First-principles data

Ca2VN3 in C2/c (+1.5% biaxial strain in the (001) plane) was studied in PBEsol, where its unit cell dimension a equals 5.625 Å, its b equals 10.48 Å, its cell parameter along the c axis equals 11.40 Å, its density ρ equals 3.426 g/cm3, its ⟨dNN⟩ equals 1.992 Å and its smallest first-neighbour distance of vanadium equals 1.741 Å. As measured, Ca2VN3 (C2/c) has a = 5.595, b = 10.41, c = 11.622 Å (powder, 293 K, diffraction, on the paper's own axes).

spinel magnesium indium oxide was studied in PBEsol, where its εs equals 9.4.

orthorhombic Al1 Cu2 Ti3 in Pmmn, no. 59 (+0.8% uniaxial deformation along [010]) was studied in r²SCAN, where its longest Ti bond length in the first coordination shell equals 3.045 Å.

Within GW (G0W0@PBE), cubic sodium bromide (NaBr) in Fm-3m, no. 225 (same cell size and shape as NaCl) is found to have a calculated energy gap of 7.27 eV. As measured, unstrained NaBr (NaCl structure, Fm-3m) has a band gap of 7.5 eV.

Ca3HfTi2O9 in P-3m1 (on the lattice of Sr3HfTi2O9) was studied in r²SCAN, where its ⟨dNN⟩ equals 2.083 Å and its avg. NN distance at the Ca site (12 neighbors) equals 2.819 Å.

monoclinic Ba2 La1 O6 Ta1 in C2/m, no. 12 was studied in LAK, where its calculated Eg (direct) equals 4.495 eV.

Sn3S2Se in Immm (-3% biaxial strain in the (100) plane) was studied in PBEsol, where its energy relative to the unstrained structure equals 16.38 meV atom⁻¹ and its average in-plane stress (σxx + σyy)/2 (tensile > 0) equals -3.437 GPa.

Within LDA, wurtzite zinc sulphide is found to have an average volume per atom of 18.5 A^3/atom. When it is measured, the volume is 19.81 Å³/atom (diffraction).

Within HSE06@PBE, Sr2ZrSnO6 in I4/m (-2.4% biaxial strain in the (100) plane) is found to have a calculated energy gap of 6.33 eV.

rhombohedral Co3 Ge1 Ru1 Si3 in R3, no. 146 (+1.6% uniaxial deformation along [11-20]) was studied in PBE, where its net magnetization equals 0.12 μ_B/atom.

Within LDA, ScYO3 in R-3 is found to have an average volume per atom of 12.5 A^3/atom.

orthorhombic ordered Cd0.5Zn0.5O in Pmc21, no. 26 was studied in PBEsol, where its unit cell dimension a equals 3.380 Å, its b equals 5.989 Å, its cell parameter along the c axis equals 5.492 Å, its density ρ equals 6.267 g/cm3 and its ⟨dNN⟩ equals 2.025 Å.

Within LDA, tetragonal Fe2 Ni1 in I4/mmm, no. 139 is found to have a net magnetization of 1.87 μ_B/atom.

Within PBEsol, orthorhombic perovskite sodium magnesium fluoride is found to have an average volume per atom of 11.2 A^3/atom. Experimentally, it has a volume of 11.21 Å³/atom (200 K, diffraction).

Within LDA, orthorhombic tantala (Ta2O5) in Pmm2, no. 25 (biaxially strained by -0.8% in the (001) plane) is found to have a hole effective mass mh* harmonically averaged over directions of 1.880 m0, an energy relative to the unstrained structure of 2.192 meV atom⁻¹ and an average in-plane stress (σxx + σyy)/2 (tensile > 0) of -3.295 GPa.

Within rSCAN, manganese(II) titanate-I (biaxially strained by -4.5% in the (0001) plane) is found to have a net magnetization of 0.00 μ_B/atom.

ZrTa4C5 in R-3m (at 15 GPa) was studied in PBE, where its DOS near EF (about ±0.2 eV) equals 0.268 states/eV per atom.

Within LDA, Pb2AsI in Amm2 is found to have a heat of formation of -0.19 eV atom⁻¹.

MnNbAs2 in P-3m1 (+1% biaxial strain in the (0001) plane) was studied in PBE (remark: doubtful: it relaxed to a cell whose proportions differ from the given one's by over 8%), where its net magnetization equals 0.88 μ_B/atom.

Within PET-OMAD-S (machine-learned potential), Zr2CN in R-3m (+1.5% biaxial strain in the (0001) plane, other dimensions held) is found to have an energy relative to the unstrained structure of 9.151 meV atom⁻¹ and an average in-plane stress (σxx + σyy)/2 (tensile > 0) of 7.692 GPa.

Within MS2, cubic Ga1 Pt2 W1 in Fm-3m, no. 225 is found to have a DOS near EF (about ±0.2 eV) of 0.755 states/eV per atom and a mean carrier speed at the Fermi energy of 4.672 10⁵ m/s.

Within PET-OMAD-S (machine-learned potential), CrB-type SrSi in Cmcm is found to have an average volume per atom of 26.7 A^3/atom. Experiment gives it a volume of 27.64 Å³/atom (diffraction).

monoclinic ordered Sn0.5Ge0.5S in Cm, no. 8 was studied in LDA (remark: doubtful), where its lowest Γ-point phonon frequency excluding acoustic modes (imaginary reported as negative) equals 52.36 cm-1.

Within MACE-MPA-0 (machine-learned potential), monoclinic ordered W0.5Mo0.5O3 in P21/m, no. 11 (-1.5% uniaxial deformation along [001]) is found to have an average volume per atom of 14.5 A^3/atom.

Fe3CoB4 in Pm was studied in PBE, where its DOS near EF (about ±0.2 eV) equals 0.691 states/eV per atom, its spin polarization near EF equals -73.74 % and its largest on-site spin moment equals 1.219 μB.

monoclinic Hg1 O8 Ta2 Zr1 in Cm, no. 8 was studied in SevenNet-0+D3(BJ) (machine-learned potential), where its lowest Γ-point phonon frequency excluding acoustic modes (imaginary reported as negative) equals 28.38 cm-1.

SiPbN2F2 in Cmmm (at 5 GPa) was studied in AM05 (remark: doubtful), where its DOS near EF (about ±0.2 eV) equals 0.260 states/eV per atom.

rhombohedral As1 C1 Hf2 in R-3m, no. 166 was studied in PET-OMAD-S (machine-learned potential), where its K0 equals 169 GPa.

tetragonal Ba1 O4 V1 Zn1 in I4mm, no. 107 (P = 10 GPa) was studied in LDA, where its unit cell dimension a equals 3.697 Å, its cell parameter along the c axis equals 12.61 Å, its density ρ equals 6.122 g/cm3, its ⟨dNN⟩ equals 1.984 Å, its smallest first-neighbour distance of zinc equals 2.268 Å and its longest Zn bond length in the first coordination shell equals 2.268 Å.

Within r²SCAN, monoclinic ordered Mg2Ge0.5Sn0.5O4 in P2/m, no. 10 (same cell size and shape as Mg4HfSnO8) is found to have a hole effective mass mh* harmonically averaged over directions of 1.801 m0.

Within r²SCAN, NaCl-type barium monoxide (P = 4 GPa) is found to have a unit cell dimension a of 5.495 Å, a density ρ of 6.137 g/cm3, a ⟨dNN⟩ of 2.748 Å, a smallest first-neighbour distance of barium of 2.748 Å, a longest Ba bond length in the first coordination shell of 2.748 Å and a ΔV/V of -4.669 %. When BaO (Fm-3m) at ambient pressure is measured, the density is 5.992 g/cm³. When BaO (rocksalt, Fm-3m) at ambient pressure is measured, a = 5.496 Å.

rhombohedral ordered Sc0.6In0.4N in R-3m, no. 166 was studied in r²SCAN, where its hole effective mass mh* harmonically averaged over directions equals 0.423 m0.